InRhO₃ perovskite; r2SCAN+rVV10; volume: 10.9 Å³ per atom
Ta₅MoB₄ [P4/m]; DFT-PBE; volume: 12.5 Å³ per atom
ZrFeRh₂ [Fm-3m]; DFT (r2SCAN); volume: 15.4 Å³ per atom
Mg3B2N4 [P-3m1]; DFT (r2SCAN); volume: 11.9 Å³ per atom
MgMn₃Te₄ [Fdd2]; r2SCAN+rVV10; volume: 24.7 Å³ per atom
Cd₂AsCl [P-4m2]; r2SCAN+rVV10; volume: 28.0 Å³ per atom
dolomite-type TmCr(BO₃)₂; r2SCAN+U; volume: 9.9 Å³ per atom
UBeSi [P63/mmc], no spin; DFT (r2SCAN); volume: 16.3 Å³ per atom
(POCl₃)(P₄O₉) [Cm]; r2SCAN+D4; volume: 17.7 Å³ per atom
NiWN₂ [P6₃/mmc]; DFT (r2SCAN); volume: 9.5 Å³ per atom
Ce₂N [R-3m]; DFT (r2SCAN); volume: 23.6 Å³ per atom
BaY₂Se₄ [P2/m]; HSEsol; volume: 31.4 Å³ per atom
uranyl oxide (UO₃) [Pm-3m]; r2SCAN+U; volume: 17.8 Å³ per atom [measured: volume 17.82 Å³/atom (diffraction)]
Cs₆AlSb₃ [P6₃/m]; DFT-PBE; volume: 55.7 Å³ per atom [measured: Cs6AlSb3 (P21/m): volume 44.02 Å³/atom (diffraction)]
RhCu₂ [P4/nmm]; DFT (r2SCAN); volume: 12.3 Å³ per atom
MnSn [P6₃/mmc]; DFT (r2SCAN); volume: 20.8 Å³ per atom